With PBEsol, we obtain for monoclinic Ti3Nb2C4 [No. 12] an atomic volume of 11.4 Å3/atom.

With PBEsol+SOC, we obtain for cubic CrMn2Fe [No. 225] (remark: doubtful) a net magnetization of 1.04 Bohr magnetons per atom.

With rVV10, we obtain for monoclinic C5H8Se3 [No. 15] (remark: doubtful) a harmonic average of the effective mass of holes over crystal directions of 1.669 m0.

With vdW-DF3-opt2, we obtain for tetragonal zirconium monosulfide [No. 129] (biaxially strained by -3% in the (110) plane) a near-Fermi-level density of states (DOS, window half-width ≈ 0.2 eV) of 0.629 states/eV per atom, a mean Fermi speed of 5.161 10⁵ m/s, a strain energy of 37.93 meV atom⁻¹ and a mean biaxial stress (tension positive) of -12.23 GPa.

With PET-OMAD-S+D3(BJ) (machine-learned potential), we obtain for C2H6Cd [P21/c] (at 6 GPa) (remark: doubtful: it relaxed to a cell whose proportions differ from the given one's by over 8%) a lowest optical phonon frequency at Γ (imaginary shown as negative) of 57.62 1/cm.

With HSE06, we obtain for monoclinic Y4Hf3Ge3O18 [No. 8] a calculated bandgap energy of 5.45 eV.

Calculations on 2H-YCuO2 with PBEsol yield a median optical excitation energy of 6.099 eV.

With PBEsol+DMFT, we obtain for tetragonal Ti4CO2N [No. 123] a largest long-lived d-shell local moment in the paramagnetic state of 0.272 Bohr magnetons, a max. instantaneous d moment of 1.552 Bohr magnetons and a mass enhancement m*/m of 1.294.

With PET-MAD-S 1.6 (machine-learned potential), we obtain for PbGe6S2Se5 [C2/m] an E_f of -0.22 eV per atom.

Calculations on Y2Sc2InN5 [Immm] with MACE-MPA-0 (machine-learned potential) yield an atomic volume of 13.2 Å3/atom.

Calculations on monoclinic C5FeO5 [No. 15] (biaxially strained by +1% in the (001) plane) with HSE06+D3 yield an atomic volume of 16.1 Å3/atom. Experiment gives unstrained C5FeO5 (C2/c) a volume of 16.01 Å³/atom (diffraction).

With PBEsol, we obtain for rhombohedral MnTeS2 [No. 166] (+2% (0001) biaxial strain, out-of-plane dimension fixed) a net magnetization of 0.53 Bohr magnetons per atom.

Calculations on tetragonal barium chromate(VI) [No. 88] (uniaxial [100] strain of -1.5%) with r2SCAN yield a strain energy of 0.408 meV atom⁻¹ and an axial stress under uniaxial loading (tensile positive) of -0.458 GPa.

Calculations on triclinic Zr4Pt2NiPd [No. 1] (P1 ordered phase, 56% dissimilar pairs) with PBEsol yield an E_f of -0.83 eV per atom.

With MACE-MPA-0 (machine-learned potential), we obtain for monoclinic Cs4CdZnPb2 [No. 12] a modulus of rigidity (Hill average) of 3.82 GPa, a polycrystalline Young's modulus (Hill) of 10.16 GPa, a Poisson's ratio νH in the Hill approximation of 0.331, a longitudinal sound speed in the polycrystalline material of 1.752 km s⁻¹, a transverse elastic wave velocity in the polycrystal of 0.880 km s⁻¹ and a θD from the mean sound velocity of 81.22 K.

With r2SCAN, we obtain for TaCu3 [Pmmn] an atomic volume of 13.0 Å3/atom.

Calculations on monoclinic Sr4MgZnSb4 [No. 8] (biaxially strained by -0.75% in the (001) plane) with r2SCAN yield an electron effective mass m* of 0.30 m0.

With PBEsol, we obtain for ZrTi2Ta6 [C2/m] a lowest optical phonon frequency at Γ (imaginary shown as negative) of 57.71 1/cm.

With PBEsol, we obtain for monoclinic Sc4AsS4 [No. 12] a near-Fermi-level density of states (DOS, window half-width ≈ 0.2 eV) of 0.247 states/eV per atom, a modulus of rigidity (Hill average) of 50.25 GPa, a polycrystalline Young's modulus (Hill) of 122.8 GPa, a Poisson's ratio νH in the Hill approximation of 0.222, a longitudinal sound speed in the polycrystalline material of 6.252 km s⁻¹ and a transverse elastic wave velocity in the polycrystal of 3.738 km s⁻¹.

With r2SCAN, we obtain for monoclinic Ir2BiAsS2 [No. 4] an E_f of -0.47 eV per atom.

With HSE06, we obtain for monoclinic Ca2AlNbO6 [No. 12] an E_f of -3.14 eV per atom.

With HISS, we obtain for trigonal VCrGaC [No. 164] a near-Fermi-level density of states (DOS, window half-width ≈ 0.2 eV) of 0.242 states/eV per atom.

With PET-OMat-S (machine-learned potential), we obtain for tetragonal Co4PtAl3 [No. 99] (remark: without LO-TO splitting) a maximum zone-center phonon frequency (no LO-TO splitting) of 398 1/cm.

Calculations on tetragonal Sr2HgGe [No. 123] (P4/mmm ordered phase, 67% dissimilar pairs) with r2SCAN (remark: doubtful) yield a ΔE relative to the Fm-3m configuration of 60.15 meV atom⁻¹.

With HISS, we obtain for tetragonal PuOI [No. 129] a highest spin moment of any atom of 4.434 Bohr magnetons.

Calculations on triclinic C7H5Br2NO2 [No. 2] (uniaxial [001] strain of -1%) with DD-r²SCANH yield a calculated direct band gap of 5.083 eV.

With r2SCAN, we obtain for monoclinic NiCo2Se4 [C2/m] a near-Fermi-level density of states (DOS, window half-width ≈ 0.2 eV) of 0.549 states/eV per atom.

Calculations on triclinic AuCu4Ni2 [No. 2] with SCAN+rVV10 yield a near-Fermi-level density of states (DOS, window half-width ≈ 0.2 eV) of 0.514 states/eV per atom.

Calculations on tetragonal elemental phosphorus [No. 136] with r²SCAN+rVV10 yield a reflectance R at λ = 589 nm of 63.85 %, a real part of the complex refractive index at 589 nm of 4.451, an extinction coefficient κ (λ = 589 nm) of 4.421, a real part of the complex refractive index at 193 nm of 1.183 and an extinction coefficient κ (λ = 193 nm) of 2.263. When P (I-43m) is measured, the refractive index is 2.1442 (at 589 nm, isotropic form).

With HSE12s, we obtain for cubic WCu7 [No. 225] an atomic volume of 12.8 Å3/atom.

With r2SCAN, we obtain for Lu6O6SeS2 [P-31m] a bulk modulus of 133 GPa.

With WC, we obtain for orthorhombic Ca2LaPt2PdGa3 [No. 38] a near-Fermi-level density of states (DOS, window half-width ≈ 0.2 eV) of 0.546 states/eV per atom.